Simulation summary

| crystal | space group | case | functional | remark | result | experimental value |
|---|---|---|---|---|---|---|
| Ag2TeO3 | C2/m | -3% uniaxial strain along [100], other dimensions held | DFT-PBEsol | - | nearest-neighbor distance averaged over all atoms 2.008 Å; shortest Ag–neighbor distance in the first coordination shell 2.045 Å; maximum first-shell Ag–neighbour separation r_max 2.420 Å | - |
| Ti7PdSi8 | Pm | - | DFT-PBEsol | - | heat of formation -0.7 eV atom⁻¹ | - |
| HfO2 | P4_2/nmc | - | WC | - | cell volume per atom 11 Å^3/atom | HfO2 (P21/c): volume = 11.53 Å³/atom (diffraction) |
| Hf4ZrC2N3 | Imm2 | (001) biaxial strain, ε = -3% | RPBE | - | density of electronic states g(E) within roughly 0.2 eV on either side of the Fermi level 0.226 states/eV per atom | - |
| CuSe | P4/nmm | - | PBEsol+D3(BJ) | doubtful: it includes the strain energy of another functional's geometry | relative energy vs. the Cmcm polymorph 9.87 meV atom⁻¹ | - |
| Mg2AgLi | Fm-3m | 8 GPa | DFT-PBEsol | without LO-TO splitting | highest optical phonon frequency at Γ 391 cm-1 | - |
| BaPd2As2 | P4/mmm | - | DFT-PBE | - | softest optical mode frequency at q = 0 (negative if unstable) 74.18 cm-1 | - |
| InGaAlP3 | Cc | - | PBE+D3(BJ) | - | electron effective mass m* 0.12 m0 | - |
| GeBiSbTe4 | - | two-dimensional (2D) nanosheet | DFT (LDA) | - | computed direct gap Eg,dir 1.001 eV | - |
| MgGeO2 | P4mm | - | DFT (LDA) | doubtful: it includes the strain energy of another functional's geometry | heat of formation -1.8 eV atom⁻¹ | - |
| HfF2I2 | Cmmm | 1.5 GPa | DFT (LDA) | - | computed direct gap Eg,dir 1.288 eV | - |
| ZrTa3Si2 | Pmc2_1 | - | DFT-PBEsol | - | cell volume per atom 17 Å^3/atom | - |
| HfSiO4 | C2 | at 3 GPa | DFT-HSE06 | - | computed energy gap 6.7 eV | HfSiO4 (amorphous) at ambient pressure: band gap = 6.0 eV |
| AgCu4NiSn2 | Pm | (010) biaxial strain, ε = -0.8% | DFT-PBEsol | - | density of electronic states g(E) within roughly 0.2 eV on either side of the Fermi level 0.339 states/eV per atom; strain energy per atom 1.055 meV atom⁻¹; average in-plane stress (σxx + σyy)/2 (tensile > 0) -1.318 GPa | - |
| CaH12O6Br2 | P321 | uniaxial ε_[0001] = +1%, ε⊥ = 0 | vdW-DF-cx | - | electron effective mass m* 0.40 m0 | - |
| TiSi3O8 | R3m | [0001], [1-100] shear strain component = +2.25% | DFT (LDA) | doubtful: the differences between the cells may be largely numerical noise or rounding | electron effective mass m* 4.38 m0 | - |